First-principles data

formula, space group, system, functional, remark, result, measured
hexagonal Ag7Pd2, "P-62m, No. 189", -, PET-OMAD-S (machine-learned potential), -, K_0 126 GPa, -
cubic SnPtHf6, "Pm-3, No. 200", "neutral Pt vacancy defect, relative to the pure elements, supercell of 32 atoms", hybrid DFT (HSE06), doubtful: it includes the strain energy of another functional's geometry, E_f 5.75 eV, -
rhombohedral GeTiTe3, "R-3, No. 148", "isolated sheet, 1-layer slab", rVV10+SOC, -, net magnetic moment μ 0.07 μB per atom, -
BaCoGa2, P21/m, -, hybrid DFT (HSE06), -, N(E) within ~0.4 eV of E_F 0.539 states/eV per atom, -
CaNi2Ga2, I4/mmm, "(100) surface, 4.1 Å film", hybrid DFT (HSE06), doubtful, N(E) within ~0.2 eV of E_F 0.293 states/eV per atom, -
orthorhombic IrZr3N, "Cmcm, No. 63", "neutral Zr antisite on the Ir site, relative to the pure elements, supercell of 30 atoms", DFT-PBEsol, -, E_f 2.75 eV, -
α-UNa2O4(100) surface, -, 14.2-Å-thick slab, DFT (r2SCAN), -, surface energy σ 0.59 J m⁻², -
Pt7Cu5, Pmm2, -, EAM (force field), -, G_H 55.32 GPa; modulus of elasticity (Hill average) 152.1 GPa; Hill-averaged Poisson ratio 0.375, -
cubic ZrCdF6(001) surface, "Fm-3m, No. 225", 12.7-Å-thick slab, DFT-PBEsol, -, surface energy σ 0.29 J m⁻², -
monoclinic BiAg2O3, "Pc, No. 7", -, DFT-PBEsol, -, average volume per atom 15.0 Å3/atom, volume = 14.99 Å³/atom (diffraction)
monoclinic TlGeF2Br, "P21/m, No. 11", -, TM, doubtful: it includes the strain energy of another functional's geometry, E_form -1.63 eV atom⁻¹, -
cubic PtCaRa2O6, "Fm-3m, No. 225", "neutral O interstitial, relative to the pure elements, supercell of 40 atoms", hybrid DFT (HSE06), doubtful: it includes the strain energy of another functional's geometry, E_f 2.68 eV, -
α-ZrI2, P21/m, "sheet, 4 layers", PET-MAD-S 1.6+D3(BJ) (machine-learned potential), -, cleavage energy E_cl 0.29 J m⁻², -
Hf2Ta2C3, C2/m, -, DFT-PBEsol, -, K_0 233 GPa, -
YP5, P21/m, -, DFT (r2SCAN), -, average volume per atom 20.5 Å3/atom, -
tetragonal CuAgMg4(100) surface, "I422, No. 97", 6.5-Å-thick slab, DFT (r2SCAN), -, surface energy σ 1.05 J m⁻², -